First-principles data

Task: estimate the DFT-r2SCAN result for intermetallic TaFePt$_{6}$ (P4/mmm).
Answer: formation energy from the elements -0.49 eV per atom

Q: What does DFT-r2SCAN give for intermetallic Zr$_{2}$CoCuSn$_{2}$ (P3m1)?
A: The magnetization M is 0.00 μ_B/atom.

Q: What does DFT-r2SCAN give for Hg3CdTe4 (P-43m) (remark: without scattering by electrons)?
A: The aa component of the lattice thermal conductivity tensor at 300 K (BTE with r2SCAN force constants) is 0.76 W/(m K), the κ$_{L}$ along b at 300 K (r2SCAN, phonon BTE) is 0.76 W/(m K), the c-axis lattice thermal conductivity at 300 K from the Boltzmann transport equation with r2SCAN is 0.76 W/(m K), the isotopically pure average lattice thermal conductivity at 300 K (r2SCAN, BTE) is 0.76 W/(m K) and the lattice thermal conductivity along the most conductive direction at 300 K (BTE, r2SCAN) is 0.76 W/(m K).

As measured, Mg2Si (Fm-3m) has a volume of 21.34 Å³/atom (diffraction).
Task: estimate the DFT-HSE06 result for antifluorite dimagnesium silicide.
Answer: atomic volume 21.2 Å³ per atom

Task: estimate the G0W0@r2SCAN result for tungsten arsenide (W$_{2}$As$_{3}$) (C2/m) (start: r²SCAN).
Answer: G0W0 quasiparticle weight at the Fermi level (r2SCAN starting point) 0.72, G0W0 band narrowing at the Fermi level (r2SCAN starting point) -1 % and occupied band width W$_{occ}$ (G0W0 starting from r²SCAN) 7.38 eV

Task: estimate the a photodiode's simulation (drift-diffusion, with HSE06's gap and AMSET on r2SCAN's bands) result for BiIn3S6 (P21/m).
Answer: photodetector bandwidth 3.70 GHz, efficiency-bandwidth product 3.70 GHz and J$_{sat}$ 1674.1 A/cm²

Task: estimate the Ziman's formula (on r2SCAN's electron-phonon coupling, with PBEsol's spin-orbit correction) result for lead lanthanum selenide (PbLa$_{4}$Se$_{3}$) (I4/mmm).
Answer: temperature coefficient of the phonon-limited resistivity at 300 K (r2SCAN, with any spin-orbit correction) 0.347 % per K

Q: What does r2SCAN with independent particles and HSE06's gap, where absorption reaches 1 per μm give for Sr2MgGe2O7 (P-421m) (remark: by direct transitions alone, 0.11 eV above the indirect gap)?
A: The threshold energy hν for an absorption coefficient of 1 per micron is 5.61 eV.

Q: What does r2SCAN+rVV10 give for a (01$\bar{1}$5)-oriented intermetallic Ho$_{2}$FeAl$_{3}$ surface (R$\bar{3}$m)?
A: The surface energy is 1.75 J m⁻².

Q: What does harmonic phonons in HSE06 (as a correction to r2SCAN's) give for Gd2S3-type Sc2O3 (Pnma)?
A: The HSE06 rms displacement of O along one axis at 298 K is 0.077 Å and the centroid of the O partial phonon DOS (HSE06) is 429 cm^-1.

Task: estimate the HSE06, on the structure from r2SCAN+U result for BiMg2FeO6 (R3).
Answer: optical dielectric constant ε$_{∞}$ calculated with HSE06 4.77

Q: What does r2SCAN+rVV10 give for magnesium gold indium selenide (MgAuInSe$_{3}$) (P1)?
A: The atomic volume is 26.6 Å³ per atom.

Q: What does r2SCAN+DMFT at 600 K with a U on the anions, paramagnetic, from the conductivity under 0.5 eV give for bismuth nickel oxide (Bi$_{2}$NiO$_{6}$) (P4$_{2}$/mnm) (double counting: following, bands: r2scan, kelvin: 600, wavelength: 633) (remark: as a metal, which may be false)?
A: The plasma energy from the DMFT conductivity integrated up to 0.5 eV is 0.64 eV.

As measured, Ho2S3 (monoclinic, P21/m) has a band gap of 2.58 eV.
Task: estimate the HSE06+D3 result for diholmium trisulfide (Pnma) (remark: 4f levels left out).
Answer: theoretical band gap 1.17 eV

Q: What does DFT-r2SCAN give for a (2 1 0)-oriented rubidium azide surface (P4/mmm)?
A: The surface energy is 0.20 J m⁻².

Q: What does r2SCAN+U give for MgMo2O4 (Fd-3m)?
A: The crystal density is 5.49 g/cc and the decomposition energy ΔE$_{d}$ (compound minus competing phases) is -4 meV atom⁻¹.

Task: estimate the DFT-r2SCAN result for MoZn6 (Fm-3m).
Answer: crystal density 7.33 g/cc, decomposition energy ΔE$_{d}$ (compound minus competing phases) 4 meV atom⁻¹, E$_{coh}$ 2.11 eV per atom and density of states at the Fermi level 0.40 per eV per atom

Q: What does r2SCAN+rVV10 give for calcium gold germanide (CaAu$_{3}$Ge) (P4/nmm)?
A: The G is 24 GPa and the tensile modulus is 67 GPa.

Task: estimate the DFT-HSE06 result for barium zirconium oxide (Ba$_{3}$Zr$_{2}$O$_{7}$) (I4/mmm).
Answer: theoretical band gap 4.68 eV

Q: What does r2SCAN+rVV10 give for cadmium zinc selenide (Cd$_{2}$ZnSe$_{3}$) (Imm2)?
A: The magnetization M is 0.00 μ_B/atom.

Q: What does DFT-r2SCAN give for magnesium metastannate (R3c)?
A: The crystal density is 5.70 g/cc, the decomposition energy ΔE$_{d}$ (compound minus competing phases) is 6 meV atom⁻¹ and the E$_{coh}$ is 5.01 eV per atom.

As measured, Na3BiO4 (P2/c) has a band gap of 2.61 eV (monoclinic, powder).
Q: What does DFT-HSE06 give for sodium bismuth oxide (Na$_{3}$BiO$_{4}$) (P2/c)?
A: The theoretical E$_{g}$ (direct) is 2.73 eV.

Q: What does G0W0 with the Bethe-Salpeter equation (from r2SCAN) give for strontium hexagallate magnetoplumbite?
A: The theoretical optical gap E$_{opt}$ from G_0W_0 plus the Bethe-Salpeter equation is 4.60 eV, the lowest direct exciton energy (G0W0+BSE) is 4.60 eV and the S$_{1}$ exciton binding energy on the G₀W₀ band structure is 0.225 eV.

Q: What does DFT-r2SCAN give for Sc$_{8}$C$_{2}$N$_{3}$ (C2/m)?
A: The λ⟨ω²⟩ (r2SCAN) is 315 meV² and the Allen-Dynes logarithmic average frequency ω$_{ln}$ calculated with the r2SCAN functional is 38.0 meV.

Task: estimate the DFT-r2SCAN result for a (2 1 0) slab of lithium magnesium gallium fluoride (LiMgGaF$_{6}$) (P4$_{2}$nm).
Answer: surface energy 0.88 J m⁻²

Q: What does DFT-r2SCAN give for magnesium bismuth antimonide (Mg$_{3}$BiSb) (P3m1)?
A: The magnetization M is 0.00 μ_B/atom.

Task: estimate the r2SCAN+U result for magnesium vanadium oxide (MgV$_{4}$O$_{10}$) (P$\bar{1}$).
Answer: phonon mean free path at 50% cumulative lattice thermal conductivity at 300 K (BTE, r2SCAN+U) 48.3 nm, four-phonon scattering fraction for heat-carrying modes at 300 K from the Boltzmann transport equation with r2SCAN+U 4.7 % and enhancement of lattice thermal conductivity by isotopic purification at 300 K (r2SCAN+U) 0.14 %

Q: What does r2SCAN+rVV10 give for SmCrS3 (Pnma) (remark: 4f levels left out)?
A: The theoretical band gap is 0.63 eV.

Q: What does DFT-r2SCAN give for CoSnGe (F-43m)?
A: The formation energy from the elements is 0.08 eV per atom.

Task: estimate the r2SCAN, from the optical spectrum result for tantalum niobium carbide (Ta$_{3}$NbC) (C2/m).
Answer: ω$_{p}$,intra 5.15 eV

Measurements on Ta5N6 (P63/mcm) find a volume of 10.92 Å³/atom (diffraction).
Task: estimate the DFT-PBEsol result for tantalum nitride (Ta$_{5}$N$_{6}$) (P6$_{3}$/mcm).
Answer: atomic volume 10.9 Å³ per atom

Task: estimate the DFT-r2SCAN result for a (1 1 1) slab of cesium indium aluminum fluoride (Cs$_{2}$InAlF$_{6}$) (Fm$\bar{3}$m).
Answer: IP 5.17 eV